{"formula": "delta-WC", "xc": "TASK", "DOS within ~0.2 eV of EF [states/eV per atom]": 0.120}
{"formula": "SnHg2GeSb3P", "sg": "P1, no. 1", "case": "with the lattice vectors of Hg2SnGeAs3P", "xc": "DFT (LDA)", "DOS within ~0.2 eV of EF [states/eV per atom]": 0.021}
{"formula": "UNi2In", "sg": "Fm-3m", "case": "+3.6% biaxial strain in the (001) plane", "xc": "DFT-PBEsol", "DOS within ~0.2 eV of EF [states/eV per atom]": 1.602, "Fermi velocity averaged over the Fermi surface [10⁵ m/s]": 1.671, "elastic strain energy [meV per atom]": 31.88, "average in-plane normal stress (+ tensile, − compressive) [GPa]": 8.488}
{"formula": "Co2B", "sg": "I4/mcm, no. 140", "case": "(001) biaxial strain, ε∥ = +2.4%, ε⊥ = 0", "xc": "DFT (LDA)", "DOS within ~0.2 eV of EF [states/eV per atom]": 1.206, "spin polarization near the Fermi level [%]": -49.76, "maximum site-projected spin moment [μ_B]": 0.853, "spin-orbit-induced magnetic anisotropy energy (positive for an easy axis) [meV per atom]": -0.036, "volumetric magnetocrystalline anisotropy Kmc (positive for easy axis, negative for easy plane) [MJ/m³]": -0.676, "element-resolved orbital moment for the most magnetic element [μ_B]": 0.032, "experiment": "unstrained Co2B (tetragonal CuAl2-type, I4/mcm): ordered moment 0.8 μB (for Co)"}
{"formula": "TiAl7", "sg": "Fm-3m", "case": "+1% biaxial strain in the (001) plane", "xc": "OFR2", "DOS within ~0.2 eV of EF [states/eV per atom]": 0.640, "elastic strain energy [meV per atom]": 1.308, "average in-plane normal stress (+ tensile, − compressive) [GPa]": 1.473}
{"formula": "SnAuCu6", "sg": "P-6m2, no. 187", "xc": "DFT (LDA)", "DOS within ~0.2 eV of EF [states/eV per atom]": 0.335}
{"formula": "Hf2Rh", "sg": "I4/mmm", "xc": "DFT-HSE06", "DOS within ~0.2 eV of EF [states/eV per atom]": 0.460, "Fermi velocity averaged over the Fermi surface [10⁵ m/s]": 5.950}
{"formula": "Au3Pt5", "sg": "R-3m, no. 166", "xc": "TM", "remark": "doubtful", "DOS within ~0.2 eV of EF [states/eV per atom]": 0.828}
{"formula": "2H-TaTe2", "sg": "P63/mmc, no. 194", "xc": "r2SCAN+D3(BJ)", "DOS within ~0.2 eV of EF [states/eV per atom]": 0.889}
{"formula": "WBaPO6", "sg": "P312, no. 149", "xc": "DFT-r2SCAN", "DOS within ~0.2 eV of EF [states/eV per atom]": 0.328, "polycrystalline shear modulus in the Voigt-Reuss-Hill approximation [GPa]": 48.63, "Hill-averaged Young's modulus [GPa]": 128.5, "second-order elastic constant C11 [GPa]": 273.2, "second-order elastic constant C12 [GPa]": 144.6, "second-order elastic constant C13 [GPa]": 54.80}
{"formula": "Hg5Cu4Mn", "sg": "P4/mmm, no. 123", "case": "biaxial ε∥ = +1.2%, (001) plane", "xc": "DFT-r2SCAN", "DOS within ~0.2 eV of EF [states/eV per atom]": 0.285, "spin polarization near the Fermi level [%]": -14.09, "maximum site-projected spin moment [μ_B]": 4.139, "average in-plane normal stress (+ tensile, − compressive) [GPa]": 0.597}
{"formula": "RhSn", "sg": "Pnma", "case": "-1.2% biaxial strain in the (100) plane", "xc": "DFT-r2SCAN", "DOS within ~0.2 eV of EF [states/eV per atom]": 0.409, "elastic strain energy [meV per atom]": 2.554, "average in-plane normal stress (+ tensile, − compressive) [GPa]": -1.755}
{"formula": "Pd6TiY", "sg": "Pmm2, no. 25", "xc": "DFT-r2SCAN", "DOS within ~0.2 eV of EF [states/eV per atom]": 0.375}
{"formula": "NiIr5", "sg": "Amm2, no. 38", "case": "pressurized to 8 GPa", "xc": "DFT-r2SCAN", "DOS within ~0.2 eV of EF [states/eV per atom]": 1.266}
{"formula": "TiPdAu6", "sg": "C2/m", "case": "-2% uniaxial strain along [100]", "xc": "DFT-r2SCAN", "DOS within ~0.2 eV of EF [states/eV per atom]": 0.543, "elastic strain energy [meV per atom]": 1.815, "longitudinal stress in uniaxial tension (+) or compression (−) [GPa]": -1.657}
{"formula": "TiTaMoCo", "sg": "F-43m", "xc": "DFT-PBEsol", "DOS within ~0.2 eV of EF [states/eV per atom]": 0.577, "Fermi velocity averaged over the Fermi surface [10⁵ m/s]": 3.280, "polycrystalline shear modulus in the Voigt-Reuss-Hill approximation [GPa]": 100.3, "Hill-averaged Young's modulus [GPa]": 261.0, "second-order elastic constant C11 [GPa]": 391.6, "second-order elastic constant C12 [GPa]": 130.8}
{"formula": "Au3AgIn3Sb2", "sg": "I-4m2", "xc": "MGGAC", "DOS within ~0.2 eV of EF [states/eV per atom]": 0.272}
{"formula": "Ni4LiSb2", "sg": "R-3m, no. 166", "xc": "MS1", "DOS within ~0.2 eV of EF [states/eV per atom]": 0.702}
{"formula": "Ni2Nb", "sg": "Immm, no. 71", "xc": "r2SCAN+rVV10", "DOS within ~0.2 eV of EF [states/eV per atom]": 0.697, "Fermi velocity averaged over the Fermi surface [10⁵ m/s]": 4.023}
{"formula": "Heusler Au2MnIn", "case": "with the lattice vectors of MgMnAu2", "xc": "DFT (LDA)", "DOS within ~0.2 eV of EF [states/eV per atom]": 0.381, "Fermi velocity averaged over the Fermi surface [10⁵ m/s]": 8.093, "spin polarization near the Fermi level [%]": -18.87, "maximum site-projected spin moment [μ_B]": 3.577}
{"formula": "Sc2OsNi", "sg": "P4/mmm", "xc": "revTPSS", "remark": "doubtful", "DOS within ~0.2 eV of EF [states/eV per atom]": 0.363}
{"formula": "BiIn2Ni2Co2Sb", "sg": "Pm, no. 6", "xc": "DFT-PBEsol", "DOS within ~0.2 eV of EF [states/eV per atom]": 0.628}
{"formula": "Sc3N", "sg": "R-3c, no. 167", "case": "biaxial ε∥ = -1.5%, (10-10) plane", "xc": "TPSS", "DOS within ~0.2 eV of EF [states/eV per atom]": 1.290}
{"formula": "SrAuAs", "sg": "P-6m2", "xc": "vdW-DF", "DOS within ~0.2 eV of EF [states/eV per atom]": 0.122, "polycrystalline shear modulus in the Voigt-Reuss-Hill approximation [GPa]": 24.69, "Hill-averaged Young's modulus [GPa]": 63.74, "second-order elastic constant C11 [GPa]": 107.5, "second-order elastic constant C12 [GPa]": 54.63, "second-order elastic constant C13 [GPa]": 15.93}
{"formula": "PbAl2Mn", "sg": "P63/mmc, no. 194", "xc": "DFT-PBEsol", "DOS within ~0.2 eV of EF [states/eV per atom]": 0.890, "spin polarization near the Fermi level [%]": -21.50}
{"formula": "Cu4IrTi", "sg": "F-43m, no. 216", "case": "(001) biaxial strain, ε∥ = +2.4%, ε⊥ = 0", "xc": "DFT (LDA)", "DOS within ~0.2 eV of EF [states/eV per atom]": 0.785, "elastic strain energy [meV per atom]": 20.66, "average in-plane normal stress (+ tensile, − compressive) [GPa]": 10.88}
{"formula": "ordered Mo1.5W1.5Si", "sg": "R32, no. 155", "case": "(0001) biaxial strain, ε∥ = +2%, ε⊥ = 0", "xc": "DFT-r2SCAN", "DOS within ~0.2 eV of EF [states/eV per atom]": 0.458, "elastic strain energy [meV per atom]": 22.39, "average in-plane normal stress (+ tensile, − compressive) [GPa]": 11.68}
{"formula": "HgGe3C2", "sg": "P3m1, no. 156", "xc": "DFT-PBEsol", "DOS within ~0.2 eV of EF [states/eV per atom]": 0.285}
{"formula": "Ti3S4SeTe", "sg": "P3m1, no. 156", "case": "pressurized to 8 GPa", "xc": "DFT (LDA)", "DOS within ~0.2 eV of EF [states/eV per atom]": 0.349}
{"formula": "TiCr2HfN2", "sg": "Pm, no. 6", "case": "shear strain of +0.75% between the [100] and [010] directions", "xc": "DFT-PBEsol", "DOS within ~0.2 eV of EF [states/eV per atom]": 0.687, "spin polarization near the Fermi level [%]": -10.70, "maximum site-projected spin moment [μ_B]": 0.641, "elastic strain energy [meV per atom]": 0.254, "shear stress σs [GPa]": 0.965}
{"formula": "Sc3Pd2GaSn3", "sg": "P-6", "xc": "DFT-HSE06", "DOS within ~0.2 eV of EF [states/eV per atom]": 0.350}
{"formula": "BaSb", "sg": "C2/m, no. 12", "xc": "SCAN+rVV10", "DOS within ~0.2 eV of EF [states/eV per atom]": 0.160, "Fermi velocity averaged over the Fermi surface [10⁵ m/s]": 2.585, "relative energy vs. the P-62m polymorph [meV per atom]": 43.68}